DFT results

Calculations on beta-GaSe [P63/mmc] with GW (G0W0 from PBE) yield a theoretical smallest direct gap of 1.744 eV. Measurements on it find a smallest direct gap of 1.97 eV (powder, diffuse reflectance).
Calculations on O2-type lithium cobalt dioxide with HSE yield a theoretical smallest direct gap of 4.268 eV.
Calculations on Y₂ScAlN₄ [P2/m] with r²SCAN yield a theoretical smallest direct gap of 0.685 eV.
Calculations on Ga₂AlP₃ [P3m1] (33% unlike-species pairs, P3m1 ordering) with PBE+D3 yield a theoretical smallest direct gap of 1.593 eV.
With PW91, we obtain for Ba2AlNbO6 [P4/mmm] a theoretical smallest direct gap of 0.735 eV.
With r²SCAN, we obtain for Ag₂ScAlO₄ [P6̄m2] (lattice parameters set to Ag₂GaAlO₄ values) a theoretical smallest direct gap of 2.672 eV.
Calculations on wurtzite copper monochloride [P6₃mc] with r²SCAN yield a theoretical smallest direct gap of 0.959 eV. Experimentally, CuCl (F-43m) has a band gap of 3.4 eV (direct).
Calculations on Pb₂GaNbO₆ [P4/mmm] with HSE06@PBE yield a theoretical smallest direct gap of 2.830 eV.
With TPSS, we obtain for B4N3P [Cm] (+3.6% shear strain between [010] and [100]) a theoretical smallest direct gap of 2.204 eV.
With GLLB-SC, we obtain for InGa₂P₂As [Imm2] a theoretical smallest direct gap of 1.468 eV.
Calculations on Cd2SSe [P3m1] with HSE yield a theoretical smallest direct gap of 1.764 eV.
With HSE06@PBE, we obtain for beta-TaNO [P2₁/c] (under biaxial strain of -0.8% in the (010) plane) a theoretical smallest direct gap of 3.397 eV. Measurements on unstrained TaNO (P21/c) find a smallest direct gap of 2.67 eV (powder, optical).
Calculations on a 2D form of HfZrSe₄ with PBE0@PBE yield a theoretical smallest direct gap of 1.851 eV.
With HSE06@PBE, we obtain for In₂GaP₃ [P3m1] a theoretical smallest direct gap of 1.304 eV.
Calculations on Zr2GeSiO8 [P3] (+0.75% uniaxial strain along [11-20]) with HSE06@PBE yield a theoretical smallest direct gap of 6.300 eV.
Calculations on SrFCl [P63/mmc] with HSE yield a theoretical smallest direct gap of 7.124 eV.